{"formula": "TiTaSi2 (titanium tantalum silicide)", "sg": "No. 25", "xc": "WC", "calculated band-gap energy [eV]": 0.00}
{"formula": "HfSiC2", "sg": "No. 186", "case": "(0001)-plane biaxial strain: +1.6%, cell clamped out of plane", "xc": "DFT-HSE06", "calculated band-gap energy [eV]": 1.98}
{"formula": "ZnGeN2", "sg": "Pmc21", "xc": "AM05", "calculated band-gap energy [eV]": 1.39, "expt.": "ZnGeN2 (beta-NaFeO2-type orthorhombic, Pna21): band gap = 3.4 eV (powder, UV-vis diffuse reflectance)"}
{"formula": "Ca2Hg3Ge (calcium mercury germanide)", "sg": "No. 166", "case": "+2% uniaxial deformation along [11-20]", "xc": "DFT-PBE", "calculated band-gap energy [eV]": 0.00}
{"formula": "LaYS3 (lanthanum yttrium sulfide)", "sg": "No. 156", "case": "+1.2% uniaxial deformation along [0001]", "xc": "DFT-HSE06", "calculated band-gap energy [eV]": 2.95, "expt.": "unstrained LaYS3 (P21/m): band gap = 2.0 eV (at an unstated temperature)"}
{"formula": "SnGeSeTe", "sg": "No. 31", "case": "+2% uniaxial deformation along [001]", "xc": "DFT (LDA)", "calculated band-gap energy [eV]": 0.23}
{"formula": "Al2S3", "sg": "R-3c", "xc": "DFT-PBEsol", "calculated band-gap energy [eV]": 2.39, "expt.": "Al2S3 (P61): band gap = 4.1 eV"}
{"formula": "V2WMoS8", "sg": "P-6m2", "case": "-1.5% biaxial strain in the (0001) plane", "xc": "DFT (LDA)", "calculated band-gap energy [eV]": 0.00}
{"formula": "PbGeSSe", "sg": "Pmn21", "case": "+4.5% shear strain between [001] and [100]", "xc": "GLLB-SC", "calculated band-gap energy [eV]": 0.89}
{"formula": "graphane (CH)", "sg": "No. 164", "case": "under +3% shear between [11-20] and [1-100]", "xc": "DFT-r2SCAN", "calculated band-gap energy [eV]": 3.83}
{"formula": "MoS2 (molybdenum disulfide)", "case": "sheet", "xc": "PBE0@PBE", "calculated band-gap energy [eV]": 2.99}
{"formula": "CsLuScCAs", "sg": "No. 99", "xc": "DFT (LDA)", "calculated band-gap energy [eV]": 0.57}